DFT results

Calculations on intermetallic LaPdAuSn2 (P21/m, no. 11) with HISS+SOC yield a calculated band gap of 0.0 eV.
Calculations on the (10-10) face of yttrium platinum zinc silicide (Y3PtZn3Si2) (P-62m, no. 189) (t_film = 11.7 Å) with DFT (LDA) yield an electron work function of 3.3 eV.
Calculations on the (100) face of calcium hafnium oxide (Ca2Hf3O8) (C2/m, no. 12) (t_film = 10.5 Å) with DFT (r2SCAN) yield a VBM depth below vacuum of 4.4 eV.
With PET-MAD-S 1.6 (machine-learned potential), we obtain for a Sn-for-Rh substitution (Sn_Rh) in A15 Nb3Rh (site fraction 1/8) a substitution energy of 0.5 eV.
Calculations on a neutral vacancy on the In sublattice (V_In) (next to 4 As) in As5Ga2In4P (C2, no. 5) (36-atom supercell, referenced to the pure elements) with r2SCAN+rVV10 yield a formation energy of 3.6 eV.
With DFT (r2SCAN), we obtain for intermetallic ZrCu2Zn(110) (Fm-3m, no. 225) (t_film = 8.7 Å) a DOS within ~0.2 eV of E_F of 0.385 states/eV per atom.
Calculations on a Mn-for-Ti substitution (Mn_Ti) in intermetallic TiZnIn2 (P4/mmm, no. 123) (25% Mn substitution) with PBEsol+DMFT yield a maximum dynamically screened moment of a d shell in the paramagnetic state of 3.419 μB and a max. instantaneous d moment of 3.565 μB.
With PET-MAD-S 1.6 (machine-learned potential), we obtain for HC2N3(110) (Cmc21, no. 36) (t_film = 11.6 Å) a surface energy of 0.4 J/m2.
With MS0, we obtain for the (110) face of sodium lithium antimonide (NaLi2Sb) (Fm-3m, no. 225) (t_film = 21.5 Å) a VBM depth below vacuum of 3.8 eV.
With DFT (r2SCAN), we obtain for a neutral Mn antisite on the Pt site (Mn_Pt) (site 1 of 4) in intermetallic Sc2MnPt9 (P4/mmm, no. 123) (24-atom host supercell) a mean outward relaxation of the nearest neighbours around the defect of -0.018 Å and a maximum host-atom displacement Δr_max of 0.035 Å.
With DFT-PBEsol, we obtain for the (100) face of rubidium uranate (Rb2UO4) (I4/mmm, no. 139) (t_film = 10.8 Å) an EA of 2.6 eV.
With DFT (r2SCAN), we obtain for the (11-20) surface of Ru2Ir2CuAl3 (R-3m) (8.4 Å film) an electron work function of 4.9 eV.
With DFT (r2SCAN), we obtain for the (11-20) surface of Ca3N2 (P-3m1) (9.6 Å film) a VBM depth below vacuum of 2.9 eV.
Calculations on the (010) surface of AgBi2O3F (P21/m) (8.9 Å film) with hybrid DFT (HSE06) yield an average nearest-neighbor distance of 2.140 Å, a geometric slab thickness excluding atomic radii of 7.921 Å and a separation of the closest pair of atoms of 2.051 Å.
Experiment gives MnAl (phase not stated) a formation enthalpy of -43.4 kJ/mol. Calculations on manganese aluminum (MnAl) (Pmma, no. 51) with PET-OMat-S (machine-learned potential) yield a formation energy per atom of -0.3 eV atom⁻¹.
With hybrid DFT (HSE06), we obtain for an Ir-for-Ti substitution (Ir_Ti) in LiNbO3-type zinc metatitanate (R3c, no. 161) (site fraction 1/8) (remark: doubtful: it includes the strain energy of another functional's geometry) a substitution energy of 8.1 eV.
With DFT (r2SCAN), we obtain for ordered Si0.5Ge0.25Sn0.25 (Ama2, no. 40) a length of lattice vector a of 4.049 Å, a unit-cell edge length b of 11.61 Å, a lattice parameter c of 8.224 Å, a mass per unit volume of 4.251 g/cm3, an average nearest-neighbor distance of 2.458 Å and a mean Ge–neighbor distance (4 nearest neighbors) of 2.491 Å.
Experimentally, WB (I41/amd) has a volume of 10.27 Å³/atom (diffraction). Calculations on β-tungsten monoboride with r2SCAN+rVV10 yield a mean atomic volume of 10 A^3/atom.
Calculations on intermetallic VMo6(10-11) (R-3m, no. 166) (t_film = 3.7 Å) with hybrid DFT (HSE06) yield a DOS within ~0.2 eV of E_F of 0.708 states/eV per atom.
With PBEsol+SOC, we obtain for a substitutional Cr impurity (Cr_B) (7-fold site) in alpha-boron (R-3m, no. 166) (site fraction 1/48) a total spin moment m_s of the cell of 3 μB, a maximum local spin moment of 2.412 μB and a largest magnitude of the atomic orbital moment μ_L of 0.020 μB.
Calculations on intermetallic Pd3PtCd2 (P4/mmm, no. 123) with WC yield a DOS within ~0.4 eV of E_F of 0.759 states/eV per atom.
With PET-OMAD-S (machine-learned potential), we obtain for intermetallic Ta5TiIn2 (I4/mmm, no. 139) a formation energy per atom of 0.0 eV atom⁻¹.
With optB88-vdW, we obtain for intermetallic PtCuAl(110) (F-43m, no. 216) (t_film = 8.2 Å) a calculated band gap of 0.0 eV.
Calculations on intermetallic Ti2Sn(10-10) (P63/mmc, no. 194) (t_film = 12.2 Å) with PET-OMAD-S (machine-learned potential) yield a surface energy of 1.8 J/m2.
With SOGGA, we obtain for Se substituting for I in RaBiO2I (Cmcm) (1 in 8) a total spin moment m_s of the cell of 1 μB.
With DFT (r2SCAN), we obtain for a Ga-for-Sn substitution (Ga_Sn) (4-fold site) in intermetallic Pt2AgSn4 (R-3m, no. 166) (site fraction 1/16) a substitution energy of -0.3 eV.
With DFT (r2SCAN), we obtain for Mn substituting for Ni (site 3 of 4) in Ni5Sb2 (P-1) (1 in 20) a length of lattice vector a of 5.475 Å, a unit-cell edge length b of 6.072 Å, a lattice parameter c of 6.991 Å, an average distance from the dopant site to its 11 nearest neighbors of 2.666 Å and a relative change in volume per atom of 1.648 %.
With GAM, we obtain for the (100) surface of Pt8Ni (I4/mmm) (12.3 Å film) a total magnetic moment per atom of 0.4 μ_B/atom.
Calculations on L12 Mn3Sb(111) (t_film = 8.7 Å) with r2SCAN+rVV10 yield a DOS within ~0.2 eV of E_F of 0.856 states/eV per atom, a spin polarization near E_F of -60.93 % and a maximum local spin moment of 4.144 μB.
Calculations on Pb3S2Se3Sn2(11-20) (R3m, no. 160) (t_film = 6.3 Å) with DFT (r2SCAN) (remark: doubtful: the cells may differ in a second way, such as a distortion that only some of them made, so their differences needn't come from the stated change) yield an EA of 3.8 eV.
Experiment gives TaO2 (P42/mnm) a band gap of 0.3 eV (film, spectroscopic ellipsometry). Calculations on the (010) face of tantalum dioxide (TaO2) (P21/c, no. 14) (t_film = 9.6 Å) with r2SCAN+D3(BJ)-ATM yield a calculated band gap of 0.8 eV.
Calculations on SbScTe(100) (Pnma, no. 62) (t_film = 15.0 Å) with DFT (r2SCAN) yield a DOS within ~0.2 eV of E_F of 0.307 states/eV per atom.